Simulation summary

[hybrid DFT (HSE06)] RbAcMo2O8 (I-4m2): theoretical least direct gap = 5.33 eV
[r2SCAN+rVV10] OsPBr (P21/c): theoretical least direct gap = 0.30 eV
[DFT (r2SCAN)] Mg3NF3 (Pm-3m): theoretical least direct gap = 4.47 eV
[hybrid DFT (HSE06)] monoclinic titanium oxysulfate (C2/c): theoretical least direct gap = 4.32 eV
[hybrid DFT (HSE06)] cubic TaTe4Tl3 (I-43m): theoretical least direct gap = 2.00 eV
[r2SCAN+rVV10] monoclinic Br6Pb2Pd (P21/c): theoretical least direct gap = 1.44 eV
[DFT (r2SCAN)] Pb5Zn2F14 (Cmce): theoretical least direct gap = 4.77 eV
[hybrid DFT (HSE06)] monoclinic GeO4Ti (P21/c): theoretical least direct gap = 3.23 eV
[hybrid DFT (HSE06)] orthorhombic BeS2Zn (Pna21): theoretical least direct gap = 4.73 eV
[hybrid DFT (HSE06)] monoclinic strontium chromate (P21/m): theoretical least direct gap = 4.05 eV
[hybrid DFT (HSE06)] tetragonal Al5In3Se16Zn4 (P-4): theoretical least direct gap = 2.63 eV
[hybrid DFT (HSE06)] chalcopyrite magnesium silicon arsenide: theoretical least direct gap = 1.81 eV [observed: optical gap = 1.83 eV (at an unstated temperature)]
[hybrid DFT (HSE06)] orthorhombic rubidium germanium iodide (P212121): theoretical least direct gap = 2.93 eV
[DFT (r2SCAN)] tetragonal Br4Cs2Pb (I4/mmm): theoretical least direct gap = 2.57 eV
[hybrid DFT (HSE06)] tetragonal AsBaNa (P4/nmm): theoretical least direct gap = 1.13 eV
[hybrid DFT (HSE06)] fergusonite lanthanum niobate (C2/c): theoretical least direct gap = 5.43 eV [observed: band gap = 4.35 eV (monoclinic fergusonite, powder, UV-vis diffuse reflectance)]
[hybrid DFT (HSE06)] orthorhombic B5IMg8N10 (Imma): theoretical least direct gap = 3.96 eV
[hybrid DFT (HSE06)] orthorhombic AgCaFS (Ibam): theoretical least direct gap = 3.17 eV
[hybrid DFT (HSE06)] monoclinic AlI3TeTl2 (P21/c): theoretical least direct gap = 2.55 eV
[hybrid DFT (HSE06)] PbTi(BO3)2 (R-3): theoretical least direct gap = 4.02 eV
[hybrid DFT (HSE06)] SrUO4 (R-3m): theoretical least direct gap = 3.93 eV
[r2SCAN+rVV10] triclinic rubidium niobate (P-1): theoretical least direct gap = 4.18 eV
[HSE06+D3] cubic ClITa (F-43m): theoretical least direct gap = 2.17 eV, density = 8.23 g/cm³, energy above competing phases = 220 meV/atom
[hybrid DFT (HSE06)] monoclinic F8SnTh (Pm): theoretical least direct gap = 6.58 eV
[hybrid DFT (HSE06)] BaPo (Fm-3m): theoretical least direct gap = 2.54 eV
[hybrid DFT (HSE06)] monoclinic O2Rb2Sn (P21/c): theoretical least direct gap = 2.77 eV
[hybrid DFT (HSE06)] monoclinic Al2S5Zn2 (C2): theoretical least direct gap = 4.12 eV
[HSE06+D3] trigonal Cu2Ge3O9Pb2 (P3): theoretical least direct gap = 2.69 eV, density = 7.21 g/cm³, energy above competing phases = 38 meV/atom
[hybrid DFT (HSE06)] rhombohedral O6UW (R-3): theoretical least direct gap = 3.30 eV
[hybrid DFT (HSE06)] triclinic Ge2S2SeTe (P1): theoretical least direct gap = 2.56 eV
[hybrid DFT (HSE06)] cubic BeCs2O4Si (F-43m): theoretical least direct gap = 7.39 eV
[hybrid DFT (HSE06)] BaBiO2I (Cmcm): theoretical least direct gap = 4.27 eV